Crystal	Space group	System	Method	Result	lab value
MoTiN	#160	-	DFT (r2SCAN)	density of states within about 0.2 eV of the Fermi level 0.492 states/eV per atom; mean Fermi velocity 4.151 10⁵ m/s; shear modulus (Hill average) 62.13 GPa; Young's modulus (Hill average) 171.9 GPa; elastic constant C11 413.9 GPa; elastic constant C12 129.5 GPa	-
B2 YAu	-	-	AM05	density of states within about 0.2 eV of the Fermi level 0.613 states/eV per atom; mean Fermi velocity 5.992 10⁵ m/s; Drude plasma energy (mean over directions) 5.364 eV; resistivity times mean free path, ρλ (mean over directions) 11.80 10⁻¹⁶ Ω m²	-
VN	P-6m2	on the lattice of TaN	PET-OMAD-S (machine-learned potential)	bulk modulus 115 GPa	VN (B1, Fm-3m): bulk modulus = 268 GPa (film on MgO substrate)
AlInSb2	#115	-	DFT-PBEsol	calculated band gap 0.49 eV	-
AlRu2Nb	#225	-	DFT-PBEsol	volume 14.3 Å³ per atom	volume = 14.43 Å³/atom (diffraction)
LiTi2	#139	-	DFT (r2SCAN)	density of states within about 0.2 eV of the Fermi level 0.654 states/eV per atom; mean Fermi velocity 3.280 10⁵ m/s; Drude plasma energy (mean over directions) 3.433 eV; Drude plasma energy (in the basal plane) 3.250 eV; Drude plasma energy (along c) 3.774 eV; resistivity times mean free path, ρλ (mean over directions) 17.08 10⁻¹⁶ Ω m²	-
rock-salt indium(II) telluride	-	under 4 GPa pressure	DFT-PBEsol	resistivity at 300 K 12.2 μΩ cm	-
Ta3Sb	#223	-	MS2	volume 17.9 Å³ per atom	volume = 18.24 Å³/atom (diffraction)
WTa2N3	#189	-	DFT-PBEsol	energy of formation -1.02 eV per atom	-
HfSiC2	#115	-	DFT-PBEsol	volume 13.0 Å³ per atom	-
cristobalite-type boron orthophosphate	#82	+3% biaxial strain parallel to (100), zero out-of-plane strain	MACE-MPA-0+D3(BJ) (machine-learned potential)	energy relative to the unstrained cell 11.29 meV/atom; mean in-plane stress, positive in tension 5.477 GPa	-
AlN	F-43m	-	DFT-PBEsol	bulk modulus 202 GPa	AlN (wurtzite, P63mc): bulk modulus = 210.1 GPa (Brillouin scattering)